CaMg2Sb2 (space group P-3m1) / GGA-PBEsol / atomic volume 27.9 Å^3/atom; vs experiment: volume = 28.51 Å³/atom (diffraction)